DFT results

Nb2WReS8 (space group Pmm2), ordering with Pmm2 symmetry, 0% of pairs unlike
functional: r2SCAN+rVV10
unit-cell parameter a: 3.286 Å
b-axis length: 12.09 Å
c: 5.617 Å
density: 6.046 g/cm³
average nearest-neighbour interatomic distance: 2.426 Å

C9H9ClO3 (space group P2_1), at a pressure of 2 GPa
functional: r2SCAN+D3(BJ)
unit-cell parameter a: 5.880 Å
b-axis length: 6.569 Å
density: 1.718 g/cm³
average nearest-neighbour interatomic distance: 1.159 Å
shortest H–neighbor distance in the first coordination shell: 1.016 Å
maximum first-shell bond length around hydrogen: 1.090 Å
experimental value: C9H9ClO3 (P21): a = 6.377, b = 6.972, c = 10.514 Å (122 K, on the paper's own axes)

C12H24N2S2 (space group P-1)
functional: HSE06+D3
unit-cell parameter a: 4.631 Å
b-axis length: 6.090 Å
c: 13.97 Å
density: 1.209 g/cm³
average nearest-neighbour interatomic distance: 1.125 Å

RbLiGeF6 (space group P312)
functional: DFT-HSE06
unit-cell parameter a: 5.194 Å
c: 6.071 Å
density: 3.266 g/cm³
average nearest-neighbour interatomic distance: 1.946 Å

MgSn5O6 (space group P4mm)
functional: r2SCAN+D3(BJ)
unit-cell parameter a: 3.820 Å
c: 14.22 Å
density: 5.712 g/cm³
average nearest-neighbour interatomic distance: 2.154 Å
shortest Mg–neighbor distance in the first coordination shell: 1.962 Å
maximum first-shell bond length around magnesium: 1.962 Å

CdHg4SeTe4 (space group Imm2), -3% biaxial strain in the (001) plane
functional: DFT-r2SCAN
unit-cell parameter a: 4.456 Å
b-axis length: 22.25 Å
c: 6.743 Å
density: 7.471 g/cm³
average nearest-neighbour interatomic distance: 2.754 Å
shortest Cd–neighbor distance in the first coordination shell: 2.672 Å

HfTi2C2 (space group P3m1)
functional: DFT-r2SCAN
unit-cell parameter a: 3.147 Å
c: 15.54 Å
density: 7.428 g/cm³
average nearest-neighbour interatomic distance: 2.141 Å
shortest Hf–neighbor distance in the first coordination shell: 2.180 Å
maximum first-shell bond length around hafnium: 2.314 Å

MoVTe4 (space group P-3m1), (0001) biaxial strain, ε = -1%
functional: r2SCAN+rVV10
unit-cell parameter a: 3.541 Å
c: 28.34 Å
density: 7.092 g/cm³
average nearest-neighbour interatomic distance: 2.709 Å
shortest Mo–neighbor distance in the first coordination shell: 2.723 Å
maximum first-shell bond length around molybdenum: 2.723 Å

AgC4N3 (space group Ima2), at a pressure of 6 GPa
functional: rev-vdW-DF2
unit-cell parameter a: 8.476 Å
b-axis length: 8.421 Å
c: 5.607 Å
density: 3.285 g/cm³
average nearest-neighbour interatomic distance: 1.311 Å
shortest N–neighbor distance in the first coordination shell: 1.165 Å
experimental value: AgC4N3 (Ima2): a = 8.008, b = 10.072, c = 6.228 Å (single crystal, 250 K, single-crystal X-ray diffraction, on the paper's own axes)

C10H14O4Pt (space group P-1), (001) biaxial strain, ε = -0.5%
functional: r2SCAN+rVV10
unit-cell parameter a: 5.673 Å
b-axis length: 6.747 Å
c: 7.907 Å
density: 2.519 g/cm³
average nearest-neighbour interatomic distance: 1.173 Å
shortest Pt–neighbor distance in the first coordination shell: 1.983 Å
experimental value: C10H14O4Pt (P-1): a = 5.724, b = 7.075, c = 7.942 Å (single crystal, 200 K, single-crystal X-ray diffraction, on the paper's own axes)

Zr2NbReS8 (space group Imm2), +0.75% uniaxial strain along [001]
functional: r2SCAN+D3(BJ)
unit-cell parameter a: 3.364 Å
b-axis length: 24.59 Å
c: 5.897 Å
density: 4.888 g/cm³
average nearest-neighbour interatomic distance: 2.468 Å
shortest Nb–neighbor distance in the first coordination shell: 2.499 Å

PdNb2Se6 (space group C2/m)
functional: r2SCAN+D3(BJ)
unit-cell parameter a: 12.54 Å
b-axis length: 3.381 Å
c: 10.44 Å
density: 6.414 g/cm³
average nearest-neighbour interatomic distance: 2.526 Å
∠(a, c) of the conventional cell: 116.3 degrees

double perovskite LiLa2OsO6
functional: DFT-PBEsol
unit-cell parameter a: 5.505 Å
b-axis length: 5.709 Å
c: 9.530 Å
density: 7.731 g/cm³
average nearest-neighbour interatomic distance: 2.064 Å
∠(a, c) of the conventional cell: 125.0 degrees
experimental value: a = 5.561, b = 5.657 Å (295 K, powder X-ray diffraction, on the paper's own axes)

Ni3InSnS2 (space group R-3m), (0001) biaxial strain, ε = +1.5%
functional: DFT-r2SCAN
unit-cell parameter a: 5.478 Å
c: 13.21 Å
density: 6.875 g/cm³
average nearest-neighbour interatomic distance: 2.325 Å
shortest In–neighbor distance in the first coordination shell: 2.710 Å
maximum first-shell bond length around indium: 2.710 Å

Ga6P2AsSb3 (space group P3m1)
functional: DFT-r2SCAN
unit-cell parameter a: 4.128 Å
c: 20.24 Å
density: 5.119 g/cm³
average nearest-neighbour interatomic distance: 2.471 Å
shortest Ga–neighbor distance in the first coordination shell: 2.353 Å
maximum first-shell bond length around gallium: 2.659 Å

WMoSi3C5 (space group R3m)
functional: DFT-r2SCAN
unit-cell parameter a: 3.098 Å
c: 41.05 Å
density: 6.191 g/cm³
average nearest-neighbour interatomic distance: 1.919 Å
shortest Mo–neighbor distance in the first coordination shell: 2.015 Å
maximum first-shell bond length around molybdenum: 2.118 Å

In5GaN5As (space group Cm)
functional: DFT-r2SCAN
unit-cell parameter a: 13.47 Å
b-axis length: 3.578 Å
c: 8.556 Å
density: 6.590 g/cm³
average nearest-neighbour interatomic distance: 2.156 Å
∠(a, c) of the conventional cell: 105.5 degrees

C7H8S (space group P2_1), at a pressure of 4 GPa
functional: HSE06+D3
unit-cell parameter a: 5.255 Å
b-axis length: 4.605 Å
c: 11.24 Å
density: 1.524 g/cm³
average nearest-neighbour interatomic distance: 1.134 Å
shortest H–neighbor distance in the first coordination shell: 1.076 Å

GeSiC (space group P-3m1), -2.4% biaxial strain in the (0001) plane
functional: r2SCAN+rVV10
unit-cell parameter a: 2.973 Å
c: 11.06 Å
density: 4.421 g/cm³
average nearest-neighbour interatomic distance: 1.889 Å
shortest C–neighbor distance in the first coordination shell: 1.831 Å
maximum first-shell bond length around carbon: 2.004 Å

CuBiO2 (space group P2_1/m)
functional: DFT-PBEsol
unit-cell parameter a: 6.036 Å
b-axis length: 3.585 Å
c: 6.578 Å
density: 7.962 g/cm³
average nearest-neighbour interatomic distance: 1.910 Å
∠(a, c) of the conventional cell: 116.8 degrees

HfTa3Nb4 (space group Cmmm)
functional: DFT-r2SCAN
unit-cell parameter a: 6.660 Å
b-axis length: 13.31 Å
c: 3.340 Å
density: 12.26 g/cm³
average nearest-neighbour interatomic distance: 2.859 Å

ThRhSb (space group F-43m)
functional: DFT-r2SCAN
unit-cell parameter a: 6.705 Å
density: 10.06 g/cm³
average nearest-neighbour interatomic distance: 2.903 Å
experimental value: a = 6.663 Å (MgAgAs type)

Ni2Mo3O8 (space group P6_3mc), (0001) biaxial strain, ε = +2%
functional: DFT-r2SCAN
remark: doubtful: this method may have relaxed the cell to another structure than the given one
unit-cell parameter a: 5.870 Å
c: 9.916 Å
density: 5.985 g/cm³
average nearest-neighbour interatomic distance: 1.971 Å
shortest O–neighbor distance in the first coordination shell: 1.867 Å
maximum first-shell bond length around oxygen: 2.163 Å
experimental value: unstrained Ni2Mo3O8 (P63mc): a = 5.747, c = 9.863 Å (15 K, neutron powder diffraction)

Sr4Hf3O10 (space group I4/mmm), at a pressure of 15 GPa
functional: DFT-r2SCAN
unit-cell parameter a: 3.995 Å
c: 28.28 Å
density: 7.699 g/cm³
average nearest-neighbour interatomic distance: 2.135 Å
shortest Hf–neighbor distance in the first coordination shell: 1.997 Å
maximum first-shell bond length around hafnium: 2.027 Å